First-principles data

Compound & Space group & Case & Method & Remark & Result & experiment \\
\hline
SrCdS2O8 & R-3 & - & r2SCAN meta-GGA & - & electron band mass 0.60 m_0 & - \\
Co & Fm$\bar{3}$m & -3% uniaxial strain along [001], other dimensions held & EAM (force field) & - & E$_{strain}$ 8.801 meV/atom; tension-positive uniaxial stress -8.276 GPa & - \\
Zr$_{4}$C$_{2}$AsO & R$\bar{3}$m & - & WC & - & density of states N(E) averaged over approximately E$_{F}$ ± 0.2 eV 0.384 states/eV per atom & - \\
La$_{3}$Zn$_{4}$Sn$_{2}$ & C2/m & - & PET-OMat-S (machine-learned potential) & - & bulk modulus B$_{0}$ 54 GPa & - \\
In$_{3}$AlN$_{2}$As$_{2}$ & P3m1 & - & MACE-MPA-0 (machine-learned potential) & - & mean atomic volume 21 Å³ per atom & - \\
cubic perovskite BaFeO$_{3}$ & - & +2.4% uniaxial strain along [001], other dimensions held & DFT-LDA & - & density of states N(E) averaged over approximately E$_{F}$ ± 0.2 eV 0.238 states/eV per atom; spin polarisation of the electronic states near the Fermi level -16.59 %; largest single-site spin moment (m$_{max}$) 2.891 Bohr magnetons & - \\
V$_{5}$MnFe$_{4}$ & P4/mmm & +3% biaxial strain in the (001) plane, other dimensions held & DFT (PBEsol) & - & density of states N(E) averaged over approximately E$_{F}$ ± 0.2 eV 1.179 states/eV per atom; spin polarisation of the electronic states near the Fermi level 55.76 %; largest single-site spin moment (m$_{max}$) 1.118 Bohr magnetons; E$_{strain}$ 31.42 meV/atom; mean in-plane stress σ$_{∥}$ (positive = tensile) 13.73 GPa & - \\
Ca$_{2}$Si$_{3}$O$_{8}$ & C2/m & - & TM & - & mean atomic volume 10 Å³ per atom & - \\
BaLa$_{2}$FeS$_{5}$ & I4/mcm & spins alternating (101) planes & HSE06 hybrid DFT & - & calculated minimum direct band gap 2.404 eV; largest single-site spin moment (m$_{max}$) 3.447 Bohr magnetons; ΔE relative to the FM-initialized calculation 4.42 meV per Fe atom & - \\
LaAuAg & I4mm & - & HSE06 hybrid DFT & doubtful: it includes the strain energy of another functional's geometry & ΔH$_{f}$ -0.5 eV/atom & - \\
Bi2TeO6 & Cmce & -1% biaxial strain in the (100) plane & r2SCAN meta-GGA & - & cell parameter a 5.418 Å; cell length b 16.48 Å; c-axis lattice parameter 5.333 Å; ρ$_{calc}$ 8.947 g/cc; average nearest-neighbor distance 2.056 Å; smallest first-neighbour distance of oxygen 1.865 Å & - \\
Cu$_{2}$GaAlO$_{4}$ & P$\bar{3}$m1 & - & DFT-LDA & - & calculated E$_{g}$ 1.4 eV & CuAl0.5Ga0.5O2 (alloy, R-3m): band gap = 2.84 eV (optical absorption) \\
ordered Mg$_{0.25}$Hg$_{0.75}$Se & Pc & +2% uniaxial strain along [001], other dimensions held & BEEF-vdW & - & E$_{strain}$ 2.147 meV/atom; tension-positive uniaxial stress 1.138 GPa & - \\
Ce2CuRuSi2 & P-4m2 & - & DFT (PBEsol) & - & spin polarisation of the electronic states near the Fermi level 37.66 %; largest single-site spin moment (m$_{max}$) 0.395 Bohr magnetons & - \\
MgZnGa2Al2O8 & Imm2 & - & HSE06 hybrid DFT & - & onset energy of strong light absorption (abs. coeff. 10/μm) 6.299 eV; reflectance (589 nm) 7.195 %; real part of the complex refractive index at 589 nm 1.733; extinction coefficient k at 589 nm 0.000; real part of the complex refractive index at 193 nm 1.956; extinction coefficient k at 193 nm 0.169 & - \\
InGaPAs & Pmm2 & +1.6% biaxial strain in the (001) plane & HSE06 hybrid DFT & - & cell parameter a 4.140 Å; cell length b 4.148 Å; c-axis lattice parameter 17.19 Å; ρ$_{calc}$ 4.901 g/cc; average nearest-neighbor distance 2.484 Å; smallest first-neighbour distance of indium 2.553 Å & - \\